tetragonal CuNi2Fe [P4/mmm], using the FePd2Cu cell parameters by r2SCAN meta-GGA => magnetic moment 1.1 Bohr magnetons per atom
hexagonal MoCoN2 [P63mc] by MS-PBEl => magnetic moment 0.7 Bohr magnetons per atom
orthorhombic Fe2MnGd2 [Immm] by DFT (PBEsol) => magnetic moment 2.6 Bohr magnetons per atom
rhombohedral MoLi2NaF6 [R-3], -1.5% [0001] uniaxial strain by r2SCAN meta-GGA => magnetic moment 0.3 Bohr magnetons per atom
rhombohedral CrSiTe3 [R-3], +0.8% [1-100] uniaxial strain by DFT-LDA => magnetic moment 0.6 Bohr magnetons per atom [experiment: unstrained CrSiTe3 (R-3): saturation moment per atom 0.56 μB (single crystal, 2 K, vibrating sample magnetometry)]
tetragonal Mn3Nb2Sc [P4/mmm] by DFT-LDA (remark: doubtful: the result may owe much to the strain of another method's geometry) => magnetic moment 0.2 Bohr magnetons per atom
tetragonal NiLiBr4 [I-4] by DFT (PBEsol) => magnetic moment 0.0 Bohr magnetons per atom
MnRh2Al3 [P4/mmm], +1.5% biaxial strain in the (001) plane by PBEsol+SOC => magnetic moment 0.3 Bohr magnetons per atom
trigonal Bi2Eu3 [P-3m1] by TASK => magnetic moment 4.2 Bohr magnetons per atom
tetragonal SnRh2Mn [I4/mmm] by HSE06 hybrid DFT => magnetic moment 0.0 Bohr magnetons per atom [experiment: SnRh2Mn (L21, Fm-3m): saturation moment per atom 0.775 μB (spontaneous magnetisation at 4.2 or 5 K)]
TaCo3 [Fmmm] by HSE06 hybrid DFT => magnetic moment 1.0 Bohr magnetons per atom
L12 MnPt3 [Pm-3m] by r2SCAN meta-GGA => magnetic moment 1.2 Bohr magnetons per atom [experiment: saturation moment per atom 1.01 μB]